Calculated properties

ramsdellite titanium dioxide [#62], (100) biaxial strain, ε = -1%; WC; calculated smallest direct gap: 2.679 eV [experimental value: unstrained TiO2 (anatase, I41/amd): smallest direct gap = 3.98 eV (experiment quoted from earlier work)]
Ag3 Fr1 Na2 Sb2 [#166]; HSE06; calculated smallest direct gap: 1.171 eV
Hg1 Mg1 Se4 Zn2 [#82]; HSE12s; calculated smallest direct gap: 2.002 eV
In1 S3 Sb1 [#156]; N12-SX; calculated smallest direct gap: 1.480 eV
Lu1 Se4 Ta1 [#13], P = 0.5 GPa; HSE06; calculated smallest direct gap: 1.232 eV
Cd1 Pb1 Se2 [#12], using the PbHgSe$_{2}$ cell parameters; LDA (remark: doubtful: the gap is so narrow that the bands may be crossed or inverted); calculated smallest direct gap: 0.882 eV
ordered Ga$_{0.75}$Al$_{0.25}$As [#8]; HSE06@PBE; calculated smallest direct gap: 1.369 eV [experimental value: Ga0.75Al0.25As (alloy, F-43m): band gap = 1.81 eV (film, 300 K, direct, reflectivity)]
Al4 Ga4 S1 Se7 [#156], P = 4.5 GPa; HSE06+D3; calculated smallest direct gap: 2.193 eV